HSE06 run on CdZn5S5Se (space group Cm), neutral Zn vacancy (site 2 of 5), 36-atom cell (remark: doubtful: the k-mesh, or the interpolation on it, may be too coarse) finished: theoretical widest gap near the Fermi level = 2.698 eV
HSE06 run on Cd₂HgZnTe₄ (space group R3m), Al at the Hg position, substituted fraction x = 1/4 finished: theoretical widest gap near the Fermi level = 1.077 eV, theoretical gap between filled and empty levels = 0.000 eV
r2SCAN run on CuBC4N4 (space group P-43m), Mn substituting for Cu, 1 in 4 (remark: doubtful: the run may have ended in a false, metastable or unconverged electronic or spin state) finished: theoretical widest gap near the Fermi level = 2.412 eV, theoretical gap between filled and empty levels = 0.000 eV
HSE06 run on CdZnSi2P4 (space group I-4), Sb substituting for Zn, 1 in 5 finished: theoretical widest gap near the Fermi level = 0.744 eV, theoretical gap between filled and empty levels = 0.000 eV
HSE06 run on Zr₃GeO₈ (space group I4̄2m), Pd at the Ge position, substituted fraction x = 1/4 finished: theoretical widest gap near the Fermi level = 3.075 eV, theoretical gap between filled and empty levels = 3.075 eV
HSE06 run on PNO (space group P3₂), Si at the P position, substituted fraction x = 1/18 finished: theoretical widest gap near the Fermi level = 5.488 eV, theoretical gap between filled and empty levels = 1.532 eV, net spin moment of the cell = 1 μB, largest spin moment on one atom = 0.435 μB
HSE06 run on Mg5Zn3O8 (space group P2/m), Li substituting for Mg (site 2 of 3), 1 in 10 finished: theoretical widest gap near the Fermi level = 4.361 eV, theoretical gap between filled and empty levels = 0.000 eV, net spin moment of the cell = 1 μB, largest spin moment on one atom = 0.119 μB
OFR2 run on Ba₂NbIrO₆ (space group Fm3̄m), La at the Ba position, substituted fraction x = 1/6 finished: theoretical widest gap near the Fermi level = 1.103 eV, theoretical gap between filled and empty levels = 0.000 eV
HSE06 run on InGa5P3Sb3 (space group P1) finished: theoretical widest gap near the Fermi level = 0.358 eV, theoretical gap between filled and empty levels = 0.358 eV
TASK run on SrCa₃Hf₄O₁₂ (space group Pm), S at the O position (site 4 of 8), substituted fraction x = 1/24 finished: theoretical widest gap near the Fermi level = 5.229 eV, theoretical gap between filled and empty levels = 5.229 eV
AM05 run on TiSi3O8 (space group C2) finished: theoretical widest gap near the Fermi level = 4.398 eV, theoretical gap between filled and empty levels = 4.398 eV
r2SCAN+D3(BJ)-ATM run on 2H-GaP, Bi at the Ga position, doped with 12.5% bismuth finished: theoretical widest gap near the Fermi level = 0.418 eV, theoretical gap between filled and empty levels = 0.418 eV [experiment: GaP (P63mc): band gap 2.19 eV (nanostructure, film, 10 K, photoluminescence excitation)]